1. ordered CdS<sub>0.5</sub>Se<sub>0.5</sub> (space group R3m), (11-20) facet, 6.3 Å slab: PBEsol ionization potential 5.7 eV
2. AlSb (space group F-43m), (110) surface, 4.4 Å film: HSE06@PBE ionization potential 5.5 eV [measured: ionisation energy = 5.22 eV ((110) face)]
3. ordered Sn<sub>0.5</sub>Ge<sub>0.5</sub>Te (space group Cm), (010) facet, 8.6 Å slab: r2SCAN ionization potential 4.9 eV
4. ZnSnAsSb (space group R3m), (11-20) facet, 8.5 Å slab: PW91 ionization potential 4.6 eV
5. WMoS2Se2 (space group Cm), sheet, 2 layers: HSE06@PBE (remark: doubtful) ionization potential 5.4 eV
6. α-PbO (space group P4/nmm), two-dimensional (2D) nanosheet, 2 ML: HSE06@PBE ionization potential 5.0 eV
7. AlB<sub>5</sub>N<sub>6</sub> (space group Cm), two-dimensional (2D) nanosheet, 2 ML: r2SCAN+rVV10 (remark: doubtful) ionization potential 5.8 eV
8. ordered Sn<sub>0.5</sub>Ge<sub>0.5</sub>Se<sub>0.5</sub>Te<sub>0.5</sub> (space group Pmc2<sub>1</sub>), two-dimensional (2D) nanosheet, 2 ML: LDA (remark: doubtful) ionization potential 4.6 eV
9. Sc2Sb6SeSTe10, sheet: PBE (remark: doubtful) ionization potential 4.7 eV
10. MgGeP2 (space group I-42d), (110) surface, 6.1 Å film: rev-vdW-DF2 ionization potential 5.4 eV
11. zinc-blende AlAs (space group F-43m), (110) surface, 10.0 Å film: r2SCAN ionization potential 5.6 eV [measured: AlAs (F-43m): ionisation energy = 6 eV]
12. H<sub>2</sub>CdO<sub>2</sub>, V<sub>O</sub><sup>0</sup> in a sheet, supercell of 35 atoms: PBE+D3(BJ) (remark: doubtful) ionization potential 4.2 eV